DFT results

crystal  space group  system  measured  theory  calculated smallest direct gap [eV]
thallium(I) chloride  #225  in the unit cell of CsCl  unstrained TlCl (Pm-3m): smallest direct gap = 3.42 eV  PBE0  4.431
ordered In0.25Al0.75P  #215  in the unit cell of InAl3As4  -  optB88-vdW  1.504
rock-salt rubidium bromide  #225  -  band gap = 7.7 eV (single crystal)  HSE06@PBE  5.474
fluorite-type strontium chloride  -  -  band gap = 7.5 eV (Cl K and L2)  GW (G₀W₀@PBE)  8.119
magnesium oxide  #225  under +4.5% shear between [001] and [110]  unstrained MgO (rock-salt, Fm-3m): band gap = 7.8 eV (approximate)  HSE06@PBE  6.284
magnesium germanium nitride  #166  -  MgGeN2 (Pna21): band gap = 4.28 eV (film, optical transmittance)  SCAN  3.421
rhombohedral aluminum carbide  -  at p = 16 GPa  -  r2SCAN  2.360
Zn2BeS2Se  #156  -  -  HSE06@PBE  3.128
GaAl3As4  I-42m  -  Ga0.25Al0.75As (alloy, F-43m): smallest direct gap = 2.42 eV (300 K, Schottky barrier photoresponse)  PBEsol  1.359
cubic KTO  -  -  smallest direct gap = 4.35 eV (single crystal, spectroscopic ellipsometry)  GW (G₀W₀@LDA)  4.295
cubic barium fluoride  -  at p = 5 GPa  BaF2 (Fm-3m) at ambient pressure: smallest direct gap = 11.0 eV (far-UV reflectance)  HSE06  9.330
ScGaN2  P3m1  +3% biaxial strain in the (0001) plane  -  HSE06  2.657
cubic boron phosphide  -  -  BP (F-43m): smallest direct gap = 4.25 eV (film, photo- and electroreflectance)  HSE06  4.370
galena (lead(II) sulfide)  -  -  smallest direct gap = 0.41 eV (rocksalt, 300 K, direct)  GW (G₀W₀@PBEsol)  0.608
2H-tin disulfide  -  +1% (0001) biaxial strain, out-of-plane dimension fixed  unstrained SnS2 (P-3m1): smallest direct gap = 2.88 eV (optical measurement)  LDA (VWN)  1.243
ordered Mg0.5Hg0.5O  #115  -  -  SCAN  0.215
Cd2SSe  P-4m2  -  -  PBEsol  0.653
zinc-blende aluminum arsenide  -  -  smallest direct gap = 3.1 eV (0 K, at zone centre)  GW (G₀W₀@PBE)  2.714
Sc2InN3  #119  in the unit cell of InGa2N3  -  PBEsol  2.256
2H-silicon carbide  -  -  SiC (cubic, F-43m): smallest direct gap = 6.0 eV (300 K)  GW (G₀W₀@PBE)  4.994
B1 calcium telluride  -  at p = 0.5 GPa  -  PBEsol  2.430
Al3PAs2  #156  +1% biaxial strain parallel to (10-10)  -  WC  2.104
Ge3Si  P3m1  -4.5% biaxial strain in the (0001) plane  -  PBEsol0  1.584
ordered Sc0.5Al0.5N  #156  -  -  PBEsol  3.271
BaGaGeH  P3m1  -  -  GLLB-SC  0.653
SnGeSi4  #119  +1.5% biaxial strain parallel to (001)  -  HSE06  0.769
spinel ZnGa2O4  Fd-3m  -  -  PW91  2.778
perovskite potassium zinc fluoride  #221  -  -  GW (G₀W₀@PBE)  9.154
zinc-blende CdTe  F-43m  +2.25% biaxial strain in the (111) plane  unstrained CdTe (cubic, F-43m): band gap = 1.45 eV  PW91  0.552
alpha-quartz silica  #152  -1% biaxial strain parallel to (0001)  unstrained SiO2 (P42/mnm): optical gap = 8.75 eV (single crystal, 290 K, optical absorption threshold)  HSE06@PBE  8.011
CaC2  I4/mmm  +2.4% biaxial strain in the (100) plane  -  HSE06@PBE  3.660
TaNaN2  #166  -2.4% (11-20) biaxial strain, out-of-plane dimension fixed  -  rev-vdW-DF2  1.899